InPO4 (indium phosphate) (#141)
functional: HSE
net spin moment: 0.0 μB per atom

sulvanite-type Cu3TaSe4 (P-43m), temperature: 300, bands: hse06, doping: 19
functional: r2SCAN's bands fitted to HSE06's (with spin-orbit coupling)
HSE06+SOC band gap of the bands used (negative for band overlap): 2.49 eV

ZrIrSn (#189)
functional: r2SCAN+rVV10
ΔHf: -0.8 eV per atom

PbBiO2Br (lead bismuth oxybromide) (#107)
functional: r2SCAN with spin-orbit coupling
valley splitting at the valence band maximum (r2SCAN): 39 meV

In2Pb (#191)
functional: r²SCAN
atomic volume: 28 Å^3/atom

Cs2K2CdP2 (#166), element: K
functional: r2SCAN+rVV10
vdW-corrected r2SCAN ω_min over optical modes at Γ and cell-doubling modes: 13 cm⁻¹

ilmenite-type zinc metasilicate
functional: r2SCAN+rVV10
atomic volume: 9 Å^3/atom
expt.: ZnSiO3 (C2/c): volume = 11.05 Å³/atom (diffraction)

Sb2PoSe2 (#166)
functional: rev-vdW-DF2
density ρ: 6.85 g/cm^3
formation energy ΔEcp relative to the most competing phases: 71 meV atom⁻¹
DOS(EF): 0.01 per eV per atom

Mg5ScAl7Si5N18 (#1)
functional: r2SCAN, for one domain at 0 K
abs(d33): 8.7 pC/N

KWO3 (#221)
functional: GGA-PBEsol
bulk resistivity at room temperature: 6 μΩ cm

Ta10Rh5H4 (#136)
functional: r2SCAN+rVV10
density ρ: 15.11 g/cm^3
formation energy ΔEcp relative to the most competing phases: 82 meV atom⁻¹
E_coh: 6.66 eV per atom
DOS(EF): 0.69 per eV per atom

Cs2TlBiF6 (Fm-3m)
functional: HSE
computed band gap: 3.9 eV